DFT results

Ba3In2O6 (space group I4/mmm), F substituting for O (next to 1 In), 16.7% F; PBE (remark: doubtful); net spin moment of the cell 0.444 μB; largest spin moment on one atom 0.252 μB
brucite (H₂MgO₂); SevenNet-0+D3(BJ) (machine-learned potential); volume 8.1 Å³/atom [experimental value: volume = 8.20 Å³/atom (diffraction)]
GaAlAsBi (space group R3m), Pb substituting for Ga, 1 in 7; PBEsol; lattice constant a 4.263 Å; lattice constant c 21.19 Å; mean distance from the doped site to its 4 nearest neighbours 2.883 Å; change in volume per atom 2.526 %
Sc3Al (space group Pm-3m); LDA; theoretical band gap 0.00 eV
ZrO2 (space group Pnma), (001) surface, 9.7 Å film; r²SCAN; electron affinity 1.90 eV [experimental value: ZrO2 (phase not stated): electron affinity = 2.07 eV]
MnP-type palladium monosilicide (010) surface (space group Pnma), d_slab = 3.4 Å; PBEsol; work function 4.63 eV
gallium antimonide (GaSb), (110) face, d_slab = 10.7 Å; HSE06; electron affinity 3.83 eV [experimental value: electron affinity = 4.06 eV (single crystal, (110) face, photoelectric threshold minus gap)]
rhombohedral intermetallic Mg₂Ni₃Ga (space group R3̄m), neutral vacancy on the Ga sublattice (V_Ga), simulation box of 24 atoms; PBEsol; mean outward shift of the defect site's first shell of neighbours -0.021 Å; largest shift of a host atom 0.067 Å
monoclinic indium gallium aluminum arsenide (InGa₂Al₂As₅) (space group Cm); PET-MAD-S 1.6+D3(BJ) (machine-learned potential); formation energy -0.48 eV/atom
tetragonal hafnium zirconium titanium oxide (HfZr₂TiO₈) (space group I4̄), neutral vacancy on the Zr sublattice (V_Zr) (4-fold site), pure-element reservoirs, 24-atom supercell; PBEsol (remark: doubtful: the run may have ended in a false, metastable or unconverged electronic or spin state); formation energy 15.21 eV
NiAl3 (space group P-6m2); LDA; density of states within about 0.4 eV of the Fermi level 0.420 states/eV per atom
cubic intermetallic Li₂MgCd (110) surface (space group Fm3̄m), d_slab = 9.5 Å; PET-MAD-S 1.6 (machine-learned potential); surface energy 0.70 J/m2
orthorhombic indium aluminum nitride (InAl₂N₃) (space group Cmc2₁), C substitutional on N (C_N) (3-fold site), 16.7% C doping; optB86b-vdW; net spin moment of the cell 1 μB; largest spin moment on one atom 0.282 μB
tetragonal calcium palladium arsenide (CaPd₂As₂) (space group I4/mmm), (100) face, d_slab = 8.6 Å; r²SCAN; work function 4.17 eV
cubic titanium copper oxide (Ti₄Cu₂O) (space group F4̄3m); PW91; density of states within about 0.4 eV of the Fermi level 1.028 states/eV per atom
cubic GeHf₃O₈ (space group P4̄3m), neutral vacancy on the Hf sublattice (V_Hf), simulation box of 24 atoms; r²SCAN+rVV10; net spin moment of the cell 4 μB; largest spin moment on one atom 0.593 μB
CdI2-type tin diselenide, In substitutional on Sn (In_Sn), 1/9 substitution; PBEsol+D3(BJ) (remark: doubtful: it includes the strain energy of another functional's geometry); substitution energy 0.37 eV
SrAl3Ga (space group I-4m2); rev-vdW-DF2 (remark: doubtful: it includes the strain energy of another functional's geometry); energy of mixing from SrAl4 and SrGa4 in the I4/mmm structure 7.677 meV/atom
trigonal MoS₃SeTi (space group P3m1), neutral Mo on the Se site (Mo_Se) (next to 3 Mo), pure-element reservoirs, 36-atom supercell; rev-vdW-DF2; formation energy 3.59 eV
diamond cubic Si (space group Fd-3m), (111) surface, 18.9 Å film, hydrogen-capped; HSE06@PBE; ionization potential 5.05 eV
monoclinic indium aluminum oxide (InAlO₃) (space group C2/m), (001) face, d_slab = 11.7 Å; PBE+D3(BJ); electron affinity 5.43 eV
monoclinic intermetallic W₂Mo₅ (110) surface (space group C2/m), d_slab = 8.7 Å; PBE; mean distance to the nearest neighbour 2.619 Å; distance between the film's outermost nuclei 7.697 Å; shortest distance between two atoms 2.543 Å
orthorhombic cadmium selenite (CdSeO₃) (space group Pnma); PBE+D3; theoretical widest gap near the Fermi level 3.287 eV; theoretical gap between filled and empty levels 3.287 eV
full-Heusler AlCo₂Cr (110) surface, d_slab = 8.0 Å; PET-OMat-S (machine-learned potential); surface energy 2.29 J/m2